DFT results

Compound  Space group  Case  Method  Remark  Result  experimental value
sodium metaphosphate (NaPO3)  R-3c  +3% equibiaxial strain in (0001), other strain components zero  PBE  -  E(ε) − E(0) 5.239 meV/atom; ⟨σ∥⟩ (tension positive) 1.986 GPa  -
Ti3HfSi4  Pmc2_1  -  LDA  -  average DOS within approximately ±0.4 eV of the Fermi level 0.401 states/eV per atom  -
Ti2ZrHfO8  Pmmm  -  r2SCAN  doubtful  average electron effective mass 1.06 m₀  -
TlMo6S8  R-3  -  vdW-DF-cx  -  average volume per atom 18.7 Å^3/atom  -
InAl3N4  Pm-3m  uniaxial [110] strain of -2%  LDA  -  average electron effective mass 0.36 m₀  -
cubic ZrFeF6  -  -  MS2  -  magnetization M 0.50 μB per atom  -
IrLaSi3  I4mm  ε_biax = -1% in the (001) plane  r2SCAN  -  average volume per atom 17.9 Å^3/atom  unstrained IrLaSi3 (I4mm): volume = 18.04 Å³/atom (diffraction)
LuYO3  P3m1  -  PBE  -  formation energy from the elements -3.58 eV per atom  -
B2 CoAl  Pm-3m  -  r2SCAN  -  average volume per atom 11.2 Å^3/atom  -
SrMgVO4  I4mm  at 15 GPa  r2SCAN  -  theoretical E_gap 0.00 eV  -
BN  F-43m  -  MS2  doubtful: it includes the strain energy of another functional's geometry  total energy with respect to the P63/mmc structure 13.60 meV/atom  -
Hf2GeO6  Immm  -  r2SCAN  -  density 9.574 g/cm³; mean nearest-neighbor separation 2.103 Å; cell parameter a 3.512 Å; lattice constant b 4.958 Å; unit-cell edge length c 10.47 Å; average Ge-site bond length (8 nearest neighbors) 2.097 Å  -
lithium sulfide (Li2S)  Fm-3m  cell parameters taken from Li2Se  LDA  -  average electron effective mass 0.43 m₀  -
wurtzite ZnO  P63mc  +1.8% shear strain between [0001] and [11-20]  SevenNet-l3i5+D3(BJ) (machine-learned potential)  -  E(ε) − E(0) 0.424 meV/atom; σ_shear 0.620 GPa  -
Ir2La3  R-3  -  LDA  -  average DOS within approximately ±0.4 eV of the Fermi level 0.807 states/eV per atom  -
Ca2Fe2OS2F2  I4/mmm  -  PW91  doubtful: it includes the strain energy of another functional's geometry  formation energy from the elements -2.01 eV per atom  -